First-principles data

InMgLiF$_6$ [P312]
functional: r2SCAN meta-GGA
energy of formation: -3.2 eV/atom

Al$_2$W$_2$Ti$_2$C$_5$ [P$\bar{6}$m2]
functional: GGA-PBEsol
energy of formation: -0.4 eV/atom

CaSrLi$_2$N$_2$ [P2$_1$/m]
functional: r2SCAN meta-GGA
energy of formation: -0.7 eV/atom

Tc$_2$TaAs [Fm$\bar{3}$m]
functional: r2SCAN meta-GGA
energy of formation: -0.2 eV/atom

In2Hf4N3 [R-3m]
functional: r2SCAN meta-GGA
energy of formation: -1.3 eV/atom

Ag$_2$CrO$_4$ (disilver chromate) [Fddd]
functional: r2SCAN+rVV10
energy of formation: -1.2 eV/atom
experimental value: Ag2CrO4 (Pnma): formation enthalpy = -731.5 kJ/mol (298 K, Barin's thermochemical tables)

Pd$_8$NbTi [P$\bar{4}$m2], no spin
functional: r2SCAN meta-GGA
energy of formation: -0.5 eV/atom

PtSiS [P2$_1$3]
functional: r2SCAN meta-GGA
energy of formation: -0.8 eV/atom